| crystal | space group | case | functional | result | lab value |
|---|---|---|---|---|---|
| Cu2Al2Se3S(2 0 -1) surface | C2 | - | r2SCAN+rVV10 | surface energy per unit area 0.68 J/m² | - |
| ScCu4Sn intermetallic | F-43m | - | r²SCAN | average volume per atom 14.5 Å^3/atom | - |
| Nb4N5 (niobium nitride) | I4/m | - | r²SCAN | density ρ 7.24 g/cm^3; signed distance to the hull of all other phases (positive above) 26 meV atom⁻¹; cohesive energy 6.75 eV/atom; total DOS at the Fermi energy 0.20 per eV per atom | - |
| perovskite Sc3AlN | - | - | the RPA on the bulk modulus (on r2SCAN's orbitals) | RPA bulk modulus 115 GPa | - |
| Sr5CaO6 (strontium calcium oxide) | C2/m | - | r²SCAN | average volume per atom 16.6 Å^3/atom | - |
| B2 MnZn | Pm-3m | - | r²SCAN | average volume per atom 14.1 Å^3/atom | volume 14.47 Å³/atom (diffraction) |
| LaBi3Ni4O12 (lanthanum bismuth nickel oxide) | P1 | - | r2SCAN+DMFT at 600 K, paramagnetic | max. local √⟨m_z²⟩ (DMFT) 1.88 μB; maximum persistent local moment μ_loc (one Cartesian component, paramagnetic DMFT) 1.80 μB | - |
| Ho2Fe3Al intermetallic | R-3m | (01-15)-oriented surface | r²SCAN | surface energy per unit area 1.56 J/m² | - |